| crystal | space group | observed | functional | volume [Å³ per atom] |
|---|---|---|---|---|
| La3Au2Sb3 | P-6m2 | - | r2SCAN+rVV10 | 29.0 |
| ZrHCl | R-3m | - | r2SCAN+rVV10 | 15.2 |
| TbMn2Si2 | I4/mmm | - | PBEsol | 15.2 |
| Ta3NbC2S4 | P3m1 | - | optB86b-vdW | 15.9 |
| Hg3Ga2Te5Br2 | C2 | - | r2SCAN+rVV10 | 33.1 |
| Pt4Be3 | I41/amd | - | r2SCAN | 12.3 |
| LaICl2 | P21/m | - | r2SCAN+rVV10 | 29.5 |
| Ga2IBr | Amm2 | - | r2SCAN+D4 | 29.6 |
| KNaLi2(SO4)2 | P-3m1 | - | r2SCAN+rVV10 | 13.5 |
| Cu2SiTe3 | Imm2 | - | r2SCAN+rVV10 | 25.6 |
| Y2Cu2In | P4/mbm | - | r2SCAN | 21.1 |
| KGe2SbTe4 | C2/m | - | r2SCAN+rVV10 | 31.8 |
| BiWAsO6 | Pc | - | r2SCAN | 13.8 |
| Hf(SO4)2·4H2O | Fddd | volume 8.96 Å³/atom (100 K, diffraction) | r2SCAN+rVV10 | 8.8 |
| NaLaOS | P4/nmm | - | r2SCAN+rVV10 | 19.6 |
| NbTe2 | Fd-3m | NbTe2 (C2/m): volume 26.20 Å³/atom (diffraction) | r2SCAN+rVV10 | 27.1 |
| AcBiO2Se | Cm | - | r2SCANh | 21.4 |
| RbBaLaTi3O9 | Cm | - | PBEsol | 12.3 |
| CuSCN | P63mc | CuSCN (Pbca): volume 16.53 Å³/atom (diffraction) | r2SCAN+rVV10 | 16.6 |
| Dy2Cu2As | P63/mmc | - | r2SCAN | 20.7 |
| RbICl | I4/mmm | - | r2SCAN+rVV10 | 39.1 |
| Li5MgAlSi | R3m | - | r2SCAN | 16.4 |
| Na4Ba3SrH12 | Pm | - | r2SCAN | 16.2 |
| PbCr2Se4 | P2/m | - | r2SCAN+rVV10 | 23.8 |
| RbTe4 | P21/c | - | r2SCAN+rVV10 | 37.5 |
| Sc2CoSi | Fm-3m | - | r2SCAN | 16.7 |
| Hf2PdH2 | I4/mmm | - | PBEsol | 12.2 |
| Rb2LiTeI | P4/nmm | - | r2SCAN | 39.8 |
| LaGaBr | P-3m1 | - | r2SCAN+rVV10 | 29.2 |
| Zr2Zn | I4/mmm | - | PBEsol | 19.7 |
| Nb2BAs | P63/mmc | - | PBEsol | 14.6 |
| K2In2SnO6 | C2/m | - | HSE06 | 15.5 |